First-principles data

rhombohedral ordered LiTa₀.₅Nb₀.₅O₃ in R3, no. 146 was studied in HSE06@PBE, where its calculated minimum direct band gap equals 6.065 eV. orthorhombic In₇PAs₃Sb₃ in Imm2, no. 44 (biaxially strained by -2% in the (001) plane) was studied in PET-OMAD-S (machine-learned potential), where its E_strained − E_unstrained equals 4.705 meV atom⁻¹ and its average in-plane stress (σxx + σyy)/2 (tensile > 0) equals -1.241 GPa. B27 TiSi was studied in PBEsol, where its cell volume per atom equals 14.5 Å^3/atom. Within rSCAN, cubic Ti₃AuC in Pm3̄m, no. 221 is found to have a ν (Hill average) of 0.229, a longitudinal wave velocity of the polycrystalline aggregate of 6.536 km s⁻¹, a vt (polycrystal) of 3.876 km s⁻¹ and a ΘD (elastic) of 525.1 K. Within PBE+U, trigonal Ba₂RuFeO₆ in P3̄m1, no. 164 is found to have a cell volume per atom of 13.7 Å^3/atom. Within SevenNet-l3i5 (machine-learned potential), tetragonal ordered Rb₀.₅K₀.₅NbO₃ in P4/mmm, no. 123 (under uniaxial strain of -0.8% in the [001] direction) is found to have an E_strained − E_unstrained of 0.961 meV atom⁻¹ and an applied uniaxial stress (σ > 0 for tension) of -2.865 GPa. rhombohedral Sb₂S₃ in R3̄m, no. 166 (biaxially strained by -0.75% in the (0001) plane) was studied in PBE+D3(BJ), where its a equals 3.850 Å, its lattice constant c equals 27.37 Å, its crystal density equals 4.816 g/cc, its average nearest-neighbor distance ⟨dNN⟩ equals 2.699 Å, its shortest Sb–X distance (X in the first shell) equals 2.657 Å and its distance from antimony to the furthest atom in its first coordination sphere equals 2.863 Å. As measured, unstrained Sb2S3 (Pnma) has a density of 4.64 g/cm³ (288 to 298 K). Within PBE, rhombohedral InGaO₃ in R3c, no. 161 (biaxially strained by +1.5% in the (112̄0) plane) is found to have a cell volume per atom of 11.7 Å^3/atom. Measurements on unstrained InGaO3 (P63/mmc) find a volume of 11.42 Å³/atom (diffraction).